Calculated properties

## Cs2Sb (Pnma)
HSEsol results
computed energy gap: 0.78 eV

## KNb3O8 (potassium triniobate) (Cmcm)
PBE0 results
computed energy gap: 4.97 eV
experimental value: optical gap = 3.7 eV (at an unstated temperature, on a powder)